Simulation summary

1. Pt₂Pd₂SiGe (P4/nmm), (2+2) SL: PET-OMat-S (machine-learned potential) stiffness matrix element C44 20.76 GPa, Poisson's ratio (Voigt–Reuss–Hill average) 0.399, longitudinal wave velocity of the polycrystalline aggregate 4.163 km s⁻¹, S-wave velocity of the polycrystalline material 1.710 km s⁻¹, ΘD (elastic) 229.7 K
2. KScO₂ (P6₃/mmc): r²SCAN formation energy from the elements -3.06 eV atom⁻¹
3. Nb₂Ir₃Ru₃ (P3̄m1), (2+2) SL: r²SCAN volume 14.7 Å3/atom
4. Pd₂Ga₃ (P3̄m1): GGA-PBEsol D(E) averaged from about 0.4 eV below to about 0.4 eV above EF 0.272 states/eV per atom
5. BaPb2 (P-3m1): GGA-PBEsol bulk modulus 33 GPa
6. WIr₅ (Cmmm): LDA D(E) averaged from about 0.4 eV below to about 0.4 eV above EF 0.665 states/eV per atom
7. HfScNb₂ (Cmm2): PET-OMat-S (machine-learned potential) formation energy from the elements 0.12 eV atom⁻¹
8. Ir3PtCoNi (Pm), 1 + 1 superlattice: GGA-PBEsol magnetic moment 0.48 Bohr magnetons per atom
9. A15 V3Ga (Pm-3n): GGA-PBEsol formation energy from the elements -0.19 eV atom⁻¹
10. BaAu₂AlGa (Pmm2), (1+1) SL: GGA-PBEsol volume 22.1 Å3/atom
11. Ca₂Sn₂AsP (P4mm): GGA-PBEsol bulk modulus 49 GPa
12. Li2SiS3 (Cc): r²SCAN (remark: doubtful) harmonic mean of the directional hole effective masses 2.095 m0
13. RhPt₂Al₂ (Cmmm): PBEsol+DMFT largest paramagnetic-state d-shell local moment at long times 0.038 μ_B, maximum short-time (τ = 0) d-shell moment 1.117 μ_B, mass enhancement factor 1.017
14. InAlSe₃ (R3m): LDA (remark: doubtful: it includes the strain energy of another functional's geometry) formation energy from the elements -0.68 eV atom⁻¹
15. CsCl-type HfRu: HSE06 D(E) averaged from about 0.4 eV below to about 0.4 eV above EF 0.139 states/eV per atom
16. ordered Rb₀.₅K₀.₅O (C2/m), (2+2) SL: PBE0 strong optical absorption onset E_onset at 10 μm⁻¹ 5.383 eV, R(589 nm) 4.933 %, index of refraction at 589 nm 1.571, extinction coefficient at 589 nm 0.000, index of refraction at 193 nm 1.546, extinction coefficient at 193 nm 0.077
17. Sc₈FeRuCo₂ (P2₁2₁2), (2+2) SL: OFR2 D(E) averaged from about 0.4 eV below to about 0.4 eV above EF 1.039 states/eV per atom
18. ordered Cd₀.₅Hg₀.₅Se (P4̄m2), (1+1) SL: WC computed Eg 0.00 eV
19. Al₂SeSBr₂ (Pm): rev-vdW-DF2 bulk modulus 26 GPa
20. CuPtAl₃ (P2/c), (2+2) SL: HSE06 computed Eg 0.00 eV
21. VSe₂H, free-standing 2D crystal, 180°-twisted bilayer, Se-on-H stacking: LDA valence band maximum below the vacuum level 5.73 eV
22. Sc₄Mn₂Fe₂Si₃Ge (Pm), (4+4) SL: r²SCAN ρ 4.722 g/cm3, nearest-neighbor distance averaged over all atoms 2.568 angstrom, lattice parameter a 7.702 angstrom, cell length b 3.805 angstrom, unit-cell parameter c 13.40 angstrom, angle between the a and c axes of the conventional cell 90.49 deg
23. Fr2PtH2 (I4/mmm): vdW-DF2 computed Eg 1.05 eV
24. AgAuZnGeTe₄ (I4̄), (1+1) SL: GGA-PBEsol volume 29.5 Å3/atom
25. CuAgSc₂S₄ (I4̄), (1+1) SL: TASK electron band mass 1.07 m0
26. TiTaMo₄ (F4̄3m): r²SCAN+rVV10 D(E) averaged from about 0.4 eV below to about 0.4 eV above EF 0.706 states/eV per atom
27. AgNi (Cmmm): GGA-PBEsol D(E) averaged from about 0.4 eV below to about 0.4 eV above EF 1.175 states/eV per atom, spin polarization near the Fermi level -38.06 %, maximum spin magnetic moment on a single atom 0.388 μ_B
28. MgZr₂ (R3̄m): WC D(E) averaged from about 0.4 eV below to about 0.4 eV above EF 0.906 states/eV per atom
29. scheelite-type ZrSiO₄: HSE06+BSE binding energy Eb of the lowest-energy direct exciton 0.940 eV, optical gap (lowest bright exciton) 5.140 eV, strong optical absorption onset E_onset at 10 μm⁻¹ 5.015 eV, R(589 nm) 11.86 %, index of refraction at 589 nm 2.051; vs measured: ZrSiO4 (zircon, I41/amd): refractive index = 1.95 (at 589 nm)
30. NbS₂H, free-standing 2D crystal, double layer, interlayer rotation 180°, S–S eclipsed across the interface: HSE06+D3 computed Eg 2.92 eV
31. CdI2-type GeS₂: AFQMC cohesive energy Ec 3.618 eV atom⁻¹; vs measured: GeS2 (phase not stated): cohesive energy = 3.63 eV per atom (heats of formation)
32. Pt₂Al (I4/mmm): r²SCAN formation energy from the elements -0.87 eV atom⁻¹; vs measured: Pt2Al (Pmma): formation enthalpy = -264 kJ/mol (quoted from the de Boer 1988 and Pretorius 1991 compilations)